Simulation summary

KLiNb2O6 (R32)
functional: HSE06@PBE
calculated E_gap: 3.80 eV

ZrTaSe4 (P-3m1)
functional: r2SCAN+rVV10
calculated E_gap: 0.00 eV

CdI2-type SnSe2, (0001) plane strained biaxially by -0.5%
functional: r2SCAN+D3(BJ)
calculated E_gap: 0.66 eV
observed: unstrained SnSe2 (P-3m1): band gap = 1.02 eV

MgY4ScIr2 (R-3m)
functional: optB88-vdW
calculated E_gap: 0.00 eV

Ca3CdO4 (P4/mmm)
functional: HSE06@PBE
calculated E_gap: 3.21 eV

Ga2AlAs2Sb (Cm), +1.5% shear deformation between [001] and [010]
functional: HSE06@PBE
calculated E_gap: 0.67 eV

LiAgGeO3 (Pmm2), +1% strain along [001], no Poisson relaxation
functional: HSE06@PBE
calculated E_gap: 1.96 eV

Cs2RbSn3I9 (P-3m1)
functional: HSE06@PBE
calculated E_gap: 0.77 eV

HfTiS2Se2, ultrathin sheet
functional: HSE06 hybrid DFT
calculated E_gap: 0.90 eV

Bi6Te5Se (P3m1), uniaxial strain ∥ [1-100]: -1%
functional: HSE06@PBE
remark: doubtful: the k-points may have missed a band edge, or a crossing of bands
calculated E_gap: 0.21 eV

In3PAs2 (P3m1)
functional: WC
calculated E_gap: 0.00 eV
observed: In3PAs2 (alloy, F-43m): band gap = 0.7 eV (0 K, transmission edge and photoluminescence)

W2TiVO8 (Pmmm), +5.4% shear deformation between [010] and [001]
functional: DFT (PBE)
remark: doubtful
calculated E_gap: 0.00 eV

NbMo3S8 (Imm2), -1% biaxial strain in the (001) plane
functional: r2SCAN+rVV10
calculated E_gap: 0.00 eV

Ca4NSbBr2 (I-4m2), P = 4 GPa
functional: optB86b-vdW
calculated E_gap: 1.21 eV

TiSi (Cmmm), +1.6% strain along [001], no Poisson relaxation
functional: LDA (VWN)
calculated E_gap: 0.00 eV
observed: unstrained TiSi (Pnma): band gap = 0 eV (metallic, no gap)

ZnSnO3 (R32), P = 5 GPa
functional: HSE06@PBE
calculated E_gap: 3.16 eV
observed: ZnSnO3 (R-3) at ambient pressure: band gap = 3.7 eV (powder, optical absorption)